Task: estimate the r2SCAN+SOC result for NbRh5 [Cmmm] (+1.2% biaxial strain in the (001) plane).
Answer: mean atomic volume 14.4 Å^3/atom

Task: estimate the HSE06 result for TaNi2Si2 [I4/mmm, #139] (at 10 GPa).
Answer: mean atomic volume 12.1 Å^3/atom

Q: What does HSE06 give for Li2RhGa [F-43m]?
A: The mean atomic volume is 13.1 Å^3/atom.
Experimentally, Li2RhGa (F-43m) has a volume of 13.72 Å³/atom (diffraction).

Task: estimate the MACE-MPA-0 (machine-learned potential) result for YMn2Si2 [Fmmm, #69].
Answer: mean atomic volume 15.8 Å^3/atom

Task: estimate the PET-OMAD-S+D3(BJ) (machine-learned potential) result for Cu3AuI4 [P-43m, #215].
Answer: mean atomic volume 26.8 Å^3/atom

Task: estimate the r2SCAN-L result for ordered Cs0.5Rb0.5HgBi [P4mm, #99].
Answer: mean atomic volume 39.6 Å^3/atom

Task: estimate the WC result for SnSi6C [Pm].
Answer: mean atomic volume 18.4 Å^3/atom

Q: What does PBEsol give for TaNb2N3 [P4/mmm, #123]?
A: The mean atomic volume is 12.5 Å^3/atom.

Q: What does rVV10 give for AlGaSeS [Pm]?
A: The mean atomic volume is 24.2 Å^3/atom.

Q: What does HSE06 give for Ga3AlP4 [Pm]?
A: The mean atomic volume is 20.4 Å^3/atom.

Q: What does PBEsol give for ThCdNAs [R-3m, #166] (-0.75% uniaxial strain along [11-20])?
A: The mean atomic volume is 20.2 Å^3/atom.

Q: What does PBEsol give for Ba3SrCa2S6 [Cm, #8]?
A: The mean atomic volume is 27.6 Å^3/atom.

Task: estimate the r2SCAN+D3(BJ)-ATM result for K3Ca2F7 [I4/mmm].
Answer: mean atomic volume 17.7 Å^3/atom

Q: What does LDA give for Sc3ZnAl3Si2 [P-62m, #189]?
A: The mean atomic volume is 16.4 Å^3/atom.

Q: What does PET-MAD-S 1.6 (machine-learned potential) give for Ta6W4CuRh [I4/mmm, #139]?
A: The mean atomic volume is 16.4 Å^3/atom.

Q: What does MACE-MPA-0+D3(BJ) (machine-learned potential) give for GeSe2O6 [P2_1/c, #14] (-0.5% biaxial strain in the (100) plane) (remark: doubtful: it relaxed to a cell whose proportions differ from the given one's by over 8%)?
A: The mean atomic volume is 13.9 Å^3/atom.

Task: estimate the HSE06 result for NiSn4 [I4/mmm, #139] (-2.4% biaxial strain in the (001) plane).
Answer: mean atomic volume 22.6 Å^3/atom

Q: What does LAK give for MoRuHg [I4mm, #107]?
A: The mean atomic volume is 17.9 Å^3/atom.

Q: What does SevenNet-l3i5 (machine-learned potential) give for Nb4WCr [P4/mmm, #123]?
A: The mean atomic volume is 16.9 Å^3/atom.

Q: What does MACE-MPA-0 (machine-learned potential) give for Nb3In [P4/mmm]?
A: The mean atomic volume is 19.1 Å^3/atom.
As measured, Nb3In (Pm-3n) has a volume of 18.64 Å³/atom (diffraction).

Q: What does HSE06 give for NaAgS [F-43m, #216]?
A: The mean atomic volume is 20.8 Å^3/atom.

Q: What does PBE0 give for MgHgZn2Te4 [P3m1]?
A: The mean atomic volume is 31.7 Å^3/atom.

Task: estimate the HSE06 result for ScMnRhPt [F-43m, #216].
Answer: mean atomic volume 15.9 Å^3/atom

Task: estimate the r²SCAN result for HfV2Ga4 [I4/mmm, #139].
Answer: mean atomic volume 15.1 Å^3/atom

Q: What does rVV10 give for HfIn3N4 [Pm-3m, #221]?
A: The mean atomic volume is 13.4 Å^3/atom.

Q: What does HSE12s give for WRu3AlGa [I4/mmm, #139]?
A: The mean atomic volume is 13.7 Å^3/atom.

Q: What does r²SCAN give for beta-MoSi2 [P6222] (+2.4% biaxial strain in the (10-10) plane)?
A: The mean atomic volume is 13.8 Å^3/atom.
Measurements on unstrained MoSi2 (I4/mmm) find a volume of 13.42 Å³/atom (diffraction).

Task: estimate the PBEsol result for NaInTe2 [P-4m2, #115].
Answer: mean atomic volume 37.6 Å^3/atom
Experimentally, NaInTe2 (I4/mcm) has a volume of 31.53 Å³/atom (diffraction).

Q: What does r²SCAN give for Ra4SbP3H4 [R3m, #160]?
A: The mean atomic volume is 28.9 Å^3/atom.

Task: estimate the HSE06 result for Ca2Ti2SnO8 [C2/m].
Answer: mean atomic volume 12.9 Å^3/atom

Q: What does r²SCAN give for MgAl2TiO6 [R3, #146] (-1.2% uniaxial strain along [0001])?
A: The mean atomic volume is 9.2 Å^3/atom.

Task: estimate the PET-MAD-S 1.6 (machine-learned potential) result for ordered Ba0.5Sr0.5F2 [P4/mmm, #123] (1 + 1 superlattice).
Answer: mean atomic volume 18.0 Å^3/atom